formula  symmetry  case  theory  result  expt.
Cs2TiGe3O9  P-6c2  -  r2SCAN+rVV10  volume 15 Å³/atom  Cs2TiGe3O9 (P63/m): volume 15.46 Å³/atom (diffraction)
orthorhombic Sc$_2$YSe$_3$Cl$_3$  Pmmn, orthorhombic  -  r2SCAN+rVV10  mean electron mass 2.13 m_e  -
cubic Cs$_2$GeCl$_6$  Fm-3m, cubic  -  DFT (r2SCAN)  field gradient Vzz at Cl 20.37 10²¹ V/m²; asymmetry η of the gradient at Cl 0.00; quadrupole resonance frequency of ³⁵Cl 20.12 MHz; quadrupole coupling of ³⁵Cl 40.25 MHz  -
cubic RhCaH$_3$  Pm-3m, cubic  -  DFT (r2SCAN)  logarithmic mean energy of the phonons that couple 74.1 meV; product of λ and the phonons' mean square energy in r2SCAN 1984 meV²  -
Chevrel-phase Mo$_6$AgS$_8$  -  -  DFT (r2SCAN)  energy of formation -0.8 eV/atom  -
monoclinic K$_2$Ge$_2$Se$_5$  C2/c, monoclinic  -  r2SCAN+rVV10  density 3.77 g/cm³; energy above competing phases -6 meV/atom; cohesive energy 3.40 eV/atom  K2Ge2Se5 (monoclinic, second modification): density 3.669 g/cm³ (100 K, X-ray density)
trigonal Bi$_2$YNa$_3$  P-3m1, trigonal  -  DFT (r2SCAN)  density 5.70 g/cm³; energy above competing phases 81 meV/atom; cohesive energy 2.62 eV/atom  -
hexagonal CuRbSe  P6$_3$/mmc, hexagonal  -  hybrid DFT (HSE06)  calculated least direct gap 1.23 eV; density 4.74 g/cm³; energy above competing phases 40 meV/atom  -
trigonal CuYSe$_2$  P3m1, trigonal  carriers: holes, per-atom: 0.1  DFT (r2SCAN)  superconducting temperature with 0.1 holes per atom in r2SCAN 0.0 K; superconducting temperature by anisotropic theory with 0.1 holes per atom in r2SCAN 0.0 K; electron-phonon coupling λ with 0.1 holes per atom in r2SCAN 0.19; logarithmic mean energy of the phonons that couple with 0.1 holes per atom in r2SCAN 11.9 meV  -
tetragonal BaGeP$_2$  I-42d, tetragonal  -  DFT (r2SCAN)  volume 26 Å³/atom  -
orthorhombic CaB$_2$C$_6$  Amm2, orthorhombic  -  DFT (r2SCAN)  net moment 0.0 μB/atom  -
orthorhombic AlNaSeS  Pna2$_1$, orthorhombic  -  DFT (r2SCAN)  energy of formation -1.3 eV/atom  -
tetragonal Bi$_2$AgLa  P4/nmm, tetragonal  -  isotropic Eliashberg theory in r2SCAN  superconducting temperature by isotropic Eliashberg theory in r2SCAN 0.2 K  -
monoclinic Ir$_4$RhFe  C2/m, monoclinic  -  DFT (r2SCAN)  net moment 0.0 μB/atom  -
orthorhombic ZrHfB$_2$  Amm2, orthorhombic  -  PBEsol with the coupling to phonons  Sommerfeld coefficient γ 9.49 mJ/(mol K²)  -
rhombohedral Ga$_3$InTe$_4$  R3m, rhombohedral  -  DFT (r2SCAN)  mean electron mass 0.24 m_e  -
Yb4MgRh6Sb6  Im-3m  -  DFT (r2SCAN)  calculated band gap 0.0 eV  -
cubic Rh$_3$LuH$_8$  Pm-3m, cubic  -  DFT (r2SCAN)  net moment 0.0 μB/atom  -
cubic CaCl$_2$  Pa-3, cubic  -  r2SCAN+rVV10  energy of formation -2.8 eV/atom  CaCl2 (Pnnm): formation enthalpy -798 kJ/mol, or -2.76 eV/atom (298 K)
rhombohedral InPb$_3$Se$_3$Cl  R3m, rhombohedral  -  r2SCAN+rVV10  energy of formation -0.7 eV/atom  -
Ni3Pd3SnTe2  I4mm  -  DFT (r2SCAN)  net moment 0.0 μB/atom  -
orthorhombic Mo$_5$TiP$_2$  I222, orthorhombic  -  DFT (r2SCAN)  volume 15 Å³/atom  -
rhombohedral MnNiO$_2$  R-3m, rhombohedral  -  harmonic phonons (r2SCAN+U, with PBE+U's Born charges)  lowest optical phonon at Γ (negative if imaginary) by r2SCAN+U 165 cm⁻¹; highest phonon at Γ without the LO shift by r2SCAN+U 515 cm⁻¹; lowest phonon among the waves that double the cell (negative if imaginary) by r2SCAN+U 114 cm⁻¹; most imaginary phonon (negative, or 0 if there is none) by r2SCAN+U 0 cm⁻¹; top of the phonon spectrum by r2SCAN+U 560 cm⁻¹; mean phonon frequency by r2SCAN+U 297 cm⁻¹  -
SrGa2S4  I-4  -  DFT (r2SCAN)  volume 24 Å³/atom  -
AlTi2O5  Cmcm  -  DFT (r2SCAN)  net moment 0.1 μB/atom  -
vacancy-ordered double perovskite ZrCs$_2$Br$_6$  -  -  r2SCAN+rVV10  net moment 0.0 μB/atom  -
hexagonal Au$_5$Sr  P6/mmm, hexagonal  -  DFT (r2SCAN)  resistivity at 300 K of a square wire 8 nm wide in r2SCAN 16.4 μΩ cm  -
hexagonal GeAs  P6$_3$/mmc, hexagonal  -  r2SCAN+rVV10  calculated band gap 0.0 eV  GeAs (monoclinic layered, C2/m): band gap 0.8 eV (single crystal, 77 K, scanning tunnelling spectroscopy)
Sc4RuCd5  P4/m  -  r2SCAN, from the Fermi surface  mean plasma frequency 3.58 eV  -
tetragonal AgRbTe  P4/nmm, tetragonal  -  r2SCAN+rVV10  volume 32 Å³/atom  -
hexagonal Al$_5$Ba  P6/mmm, hexagonal  -  DFT (r2SCAN)  net moment 0.0 μB/atom  -
orthorhombic Au$_2$SO$_4$  Ccce, orthorhombic  -  hybrid DFT (HSE06)  calculated band gap 2.1 eV  -